Simulation summary

| Formula | Space group | System | expt. | Theory | Result |
|---|---|---|---|---|---|
| KGeH3 | P21/m | - | - | r²SCAN | mean electronic relative permittivity 3.514; long-wavelength refractive index (mean over directions) 1.875 |
| rutile GeO2 | - | +4.5% shear strain between [001] and [100] | unstrained GeO2 (rutile, P42/mnm): band gap 4.68 eV (10 K, optical absorption) | WC | calculated smallest direct gap 1.405 eV |
| HfNb3Ru2N6 | P3m1 | - | - | r2SCAN+SOC | energy of formation -0.57 eV/atom |
| La4Pt | P2/m | - | - | PBEsol | energy of formation -0.34 eV/atom |
| ZnSe | - | - | thermal conductivity 18 W/(m K) (300 K, CVD material) | r²SCAN | mean lattice thermal conductivity at 300 K 20.09 W/(m K); mean lattice thermal conductivity at 300 K with a single isotope of each element 21.31 W/(m K) |
| AlBP2 | P-4m2 | -1.5% uniaxial strain along [110], other dimensions held | - | PBEsol+D3 | calculated smallest direct gap 0.672 eV |
| alpha-WSnO4 | - | - | volume 13.65 Å³/atom (diffraction) | PET-OMAD-S (machine-learned potential) | volume 13.6 Å³/atom |
| TiMoRu3Ni3 | P4mm | - | - | PBEsol | energy of formation -0.20 eV/atom |
| HgMg3Te4 | Amm2 | +1% uniaxial strain along [001] | - | HSE06 | calculated smallest direct gap 1.698 eV |
| BaCaScNbO6 | F-43m | - | - | AK13 | mean electronic relative permittivity 4.605; long-wavelength refractive index (mean over directions) 2.146; birefringence (extraordinary less ordinary index) 0.000 |
| Cs2Ag2SeTe | P-6m2 | - | - | r²SCAN | volume 35.2 Å³/atom |
| chalcopyrite-type CuPN2 | - | +1.5% uniaxial strain along [110] | - | SG4 | calculated band gap 1.70 eV |